At the r2SCAN level, the (11-23) surface plane of Pd3AuGa4 (space group R3) shows a γ_surf of 1.1 J/m².

According to r²SCAN+rVV10, Cu2ZnSiSeS3 (space group P1) has a V/N of 18 A^3/atom.

At the GW (G0W0@r²SCAN) level, BaRh2Ge4S6 (space group Pbca) (start: r²SCAN) shows a calculated band gap Eg of 2.1 eV.

According to r2SCAN, ordered Mg0.5Zn0.5 (space group Pmma) has a crystal density of 4.31 g/cc, a signed distance to the hull of all other phases (positive above) of 46 meV/atom, an atomization energy per atom of 1.67 eV atom⁻¹ and a density of states at the Fermi level of 0.27 per eV per atom.

According to PBEsol, ErCuGe (space group P63mc) (remark: 4f levels left out) has a calculated band gap Eg of 0.0 eV.

At the the study of adsorption in HSE06+D4 (starting from r²SCAN's structures) level, the (2 0 -1) surface plane of Sc2GeO5 (space group C2/c) (slab: large) shows a HSE06+D4 adsorption energy of oxygen of 3.17 eV.

According to r²SCAN+rVV10, LiSrIn4 (space group Immm) (remark: with most of the surface rearranged) has an elongation of the Wulff shape of 1, a degree of flatness of the equilibrium particle shape of 1.007, an area fraction of the dominant facet family in the Wulff shape of 28 %, an average surface energy γ_avg of the Wulff particle of 0.76 J/m², a formation energy ΔEf for a 5 nm crystallite of -0.266 eV atom⁻¹ and a Wulff shape sphericity Ψ of 0.96.

According to HSE06, SrTa2O6 (strontium metatantalate) (space group Pm-3) has a calculated band gap Eg of 3.6 eV. Experiment gives SrTa2O6 (Pnma) a band gap of 4.4 eV (powder, diffuse-reflection absorption spectroscopy).